Computed values

| crystal | space group | system | theory | remark | result | experiment |
|---|---|---|---|---|---|---|
| Pd4SiGe | P-6m2 | - | PBEsol | - | DOS near EF (about ±0.2 eV) 0.491 states/eV per atom | - |
| thallium titanium selenide (TlTi5Se8) | C2/m, #12 | - | PET-MAD-S 1.6 (machine-learned potential) | - | average volume per atom 21.7 Å3/atom | volume 21.22 Å³/atom (diffraction) |
| ZrSn2GeO8 | Cmm2, #35 | - | LDA+U | - | electron effective mass 0.29 m0 | - |
| In2GaP2As | P3m1 | - | PBEsol | - | bulk modulus K 66 GPa | - |
| YScO3 | P2/m | - | PBE | - | calculated electronic band gap 3.51 eV | YScO3 (amorphous): band gap 6.0 eV (film) |
| tungsten chromium nitride (WCrN) | P4/nmm, #129 | - | PBE | - | unit-cell parameter a 2.973 Å; c-axis length 7.326 Å; ρ_calc 12.82 g/cc; mean nearest-neighbour (NN) spacing 2.068 Å; shortest Cr nearest-neighbour distance 2.032 Å; longest center-to-vertex distance in the Cr coordination polyhedron 2.032 Å | - |
| W-Co-Cu-Al compound WCoCuAl | P4mm, #99 | +2% uniaxial strain parallel to [100] | r2SCAN | - | average volume per atom 12.7 Å3/atom | - |
| In | I4/mmm, #139 | - | PBE+D4 | - | DOS near EF (about ±0.2 eV) 0.452 states/eV per atom; mean Fermi speed 14.91 10⁵ m/s; polarization-averaged intraband plasma energy 10.55 eV; Drude plasma frequency for light polarized in the basal plane 10.71 eV; Drude plasma energy ħω_p along the c axis 10.22 eV; ρ × λ (directional average) 7.098 10⁻¹⁶ Ω m² | plasma energy 10.9 eV (unrestricted Drude plus two-Lorentz fit) |
| VPF | Cmmm, #65 | in the unit cell of NbPF | PBEsol | - | net magnetization 0.44 μ_B/atom | - |
| wurtzite CdTe | P63mc | - | r2SCAN | - | GH 13.69 GPa; VRH Young's modulus 36.88 GPa; C11 59.42 GPa; C12 32.89 GPa; C13 26.65 GPa | CdTe (F-43m): shear modulus 13.9 GPa (polycrystal); CdTe (zincblende, F-43m): Young's modulus 37 GPa |
| tungsten iron boride (W4Fe2B) | Fd-3m, #227 | - | PBE | - | unit-cell parameter a 11.44 Å | - |
| scandium gallium nitride (Sc2GaN3) | P-3m1, #164 | - | LDA | doubtful: it includes the strain energy of another functional's geometry | heat of formation -1.89 eV/atom | - |
| AlB2-type HfB2 | - | -1.6% uniaxial strain parallel to [0001] | r2SCAN | - | DOS near EF (about ±0.2 eV) 0.098 states/eV per atom; strain energy Es 3.401 meV atom⁻¹; σ_uniaxial (tensile > 0) -6.817 GPa | - |
| In2PAs | R3m | - | PBE | - | average volume per atom 28.0 Å3/atom | - |
| GeSSe | - | sheet, +1.5% biaxial strain in its plane | PBE+D3(BJ) | doubtful | ionization potential 6.13 eV | - |
| BaSrCoNiO5 | Pmmm | - | PBE | - | net magnetization 0.47 μ_B/atom | - |
| calcium lead tin oxide (CaPbSn2O6) | P4/mmm, #123 | - | PBEsol | - | heat of formation -1.83 eV/atom | - |
| hafnium tantalum carbide (HfTaC2) | P4/mmm, #123 | - | r2SCAN | - | average volume per atom 11.7 Å3/atom | - |
| Mo2SSe2Te | P3m1, #156 | P3m1-ordered, unlike-pair fraction 23% | rev-vdW-DF2 | - | average volume per atom 21.0 Å3/atom | - |
| GaB3N3As | Pmm2, #25 | in the unit cell of GaB3N3P | PBE+D3(BJ) | - | mean nearest-neighbour (NN) spacing 1.545 Å; avg. NN distance at the As site (3 neighbors) 1.838 Å | - |
| ZrTiNb2N4 | R3m | +2% biaxial strain in the (0001) plane | PET-OMat-S (machine-learned potential) | - | average volume per atom 11.2 Å3/atom | - |
| ScBi2FeO6 | R3 | +4.5% shear strain between [11-20] and [0001] | LDA+U | not the ground state | maximum atom-resolved spin moment 4.071 μB | - |
| nickeline (NiAs) | P6_3/mmc, #194 | at 5 gigapascals | PBE | without LO-TO splitting | highest Γ-point phonon frequency 296 cm⁻¹ | - |
| ZrHfO4 | C2/m | - | PBEsol | - | ρ_calc 6.570 g/cc; mean nearest-neighbour (NN) spacing 2.058 Å; unit-cell parameter a 11.31 Å; lattice parameter b 3.991 Å; c-axis length 7.983 Å; cell angle beta (conventional cell) 110.6 deg | - |
| MoSSe | P-3m1, #164 | - | MACE-MPA-0+D3(BJ) (machine-learned potential) | - | average volume per atom 19.0 Å3/atom | - |
| InGa3N4 | Pm | +2% uniaxial strain along [010], other dimensions held | PBE | - | mean nearest-neighbour (NN) spacing 1.995 Å; shortest Ga nearest-neighbour distance 1.934 Å; longest center-to-vertex distance in the Ga coordination polyhedron 2.036 Å | - |
| titanium oxide (TiO2) | P3_221, #154 | - | rigid-ion Morse (force field) | - | average volume per atom 19.2 Å3/atom | TiO2 (P42/mnm): volume 10.41 Å³/atom (diffraction) |
| ZrSe2 | Fm-3m | - | r2SCAN | doubtful | DOS near EF (about ±0.2 eV) 0.271 states/eV per atom | - |
| Ga3NSb2 | Immm, #71 | in the unit cell of In3NSb2 | rev-vdW-DF2 | - | DOS near EF (about ±0.2 eV) 0.359 states/eV per atom | - |
| SnSi4C5 | I-4m2 | at 15 GPa | PET-OMat-S (machine-learned potential) | - | average volume per atom 10.7 Å3/atom | - |
| Sn4C3Ge | P-4m2, #115 | - | r2SCAN | - | bulk modulus K 104 GPa | - |
| B3 AlSb | - | at 1.5 gigapascals | r2SCAN | - | average volume per atom 28.6 Å3/atom | AlSb (F-43m) at ambient pressure: volume 28.86 Å³/atom (diffraction) |